DFT results

| Crystal | Space group | Case | Method | Remark | Result | experiment |
|---|---|---|---|---|---|---|
| rhombohedral Al5As2Sb3(11-20) surface | R3m | film 8.4 angstroms in thickness | HSE | - | ionisation energy 5.45 eV | - |
| hexagonal In4Ni2Sc3 | P-6 | Pb substituting for In (Pb(In)) (11-fold site), 1 out of 12 | PET-OMat-S (machine-learned potential) | - | substitution energy E_sub 0.44 eV | - |
| hexagonal AgNaF2 | P6_3/mmc | Cd substituting for Na (Cd(Na)), 1 out of 8 | N12 | - | R(589 nm) 3.586 %; RI at 589 nm 1.465; Im(ñ) at 589 nm 0.038; RI at 193 nm 1.543; Im(ñ) at 193 nm 0.558 | - |
| hexagonal Fe6ZrGe6 | P6/mmm | neutral Fe-site vacancy (V(Fe)), 39-site supercell, all Δμ = 0 relative to the elemental phases | GGA-PBEsol | not the ground state | ΔE_f 0.75 eV | - |
| trigonal Mo4Ta5 | P-3m1 | W substituting for Mo (W(Mo)) (next to 8 Ta), 1 out of 16 | r²SCAN | - | a-axis lattice constant 4.566 Å; cell length c 8.377 Å; average distance from the dopant site to its 8 nearest neighbors 2.781 Å; change in average atomic volume 0.079 % | - |
| tetragonal Pt2WMg | P4/mmm | Pb substituting for Mg (Pb(Mg)), 1 out of 8 | HSE | - | DOS near E_F (about ±0.4 eV) 0.410 states/eV per atom | - |
| half-Heusler BiNiGd | - | - | GGA-PBEsol | - | a-axis lattice constant 6.427 Å | a = 6.433 Å (polycrystal, powder X-ray diffraction) |
| monoclinic ZrHf3SeTe7 | Cm | freestanding sheet, 1 monolayer | SevenNet-0 (machine-learned potential) | doubtful: it includes the strain energy of another functional's geometry | formation enthalpy -0.91 eV/atom | - |
| monoclinic LiH2N | C2/c | freestanding sheet, 1 monolayer | rVV10 | - | directionally averaged hole effective mass (harmonic mean) 1.092 m_0 | - |
| monoclinic ZnSnCdO3 | P2_1/m | neutral Zn-on-Cd antisite (Zn(Cd)), 24-site supercell, all Δμ = 0 relative to the elemental phases | r²SCAN+D3(BJ) | - | ΔE_f 0.12 eV | - |
| monoclinic I | C2 | substitutional Se (Se(I)) (site 3 of 4), 1 out of 24 | r²SCAN+D3(BJ) | - | substitution energy E_sub 0.98 eV | - |
| PbS | P21/m | Al substituting for Pb (6-fold site), 1 in 16 | r²SCAN | - | a-axis lattice constant 6.023 Å; unit-cell parameter b 4.115 Å; cell length c 9.864 Å; average distance from the dopant site to its 6 nearest neighbors 2.627 Å; change in average atomic volume 0.783 % | - |
| Ag2Al | C2/c | (001) surface, 6.9 Å film | r²SCAN+SOC | - | work function φ 4.66 eV | - |
| TiAl6 | C2/m | (100) surface, 9.5 Å film | HSE | - | DOS near E_F (about ±0.2 eV) 0.428 states/eV per atom | - |
| rhombohedral In2Au4Sb(11-20) surface | R-3m | film 3.6 angstroms in thickness | r²SCAN | - | surface energy per unit area 0.58 J/m^2 | - |
| tetragonal Al3Mo5(001) surface | I4/mcm | film 8.8 angstroms in thickness | HSE | - | DOS near E_F (about ±0.2 eV) 0.441 states/eV per atom | - |